Calculated properties

Compound & Symmetry & Method & V/N [Å^3/atom] & expt. \\
\hline
C15H8Cl5NO & P-1, No. 2 & r2SCAN+rVV10 & 12.5 & - \\
ordered Sr0.75Ca0.25Sn4 & Imm2, No. 44 & r²SCAN & 28.6 & - \\
Y3CrS6 & Pnnm, No. 58 & r²SCAN & 20.1 & - \\
Au2GeSb & Pmmn, No. 59 & r²SCAN & 21.7 & - \\
Fr2MnF5 & P4/mmm, No. 123 & r2SCAN+U & 23.1 & - \\
C3H4N4Na2O7 & C2/c & r2SCAN+rVV10 & 10.2 & volume 10.78 Å³/atom (296 K, diffraction) \\
FeNi & C2/m & r²SCAN & 11.2 & FeNi (P4/mmm): volume 11.49 Å³/atom (diffraction) \\
SrAg4As2 & P4_2/mnm, No. 136 & r²SCAN & 20.6 & - \\
MgB2H6 & P1, No. 1 & r²SCAN & 14.4 & - \\
RaLuSi4N7 & P6_3mc, No. 186 & r²SCAN & 12.0 & - \\
ScPt2In2 & Pmmn & r²SCAN & 20.2 & - \\
AgBiSe2 & P-3m1, No. 164 & r2SCAN+rVV10 & 24.8 & AgBiSe2 (R-3m): volume 24.77 Å³/atom (diffraction) \\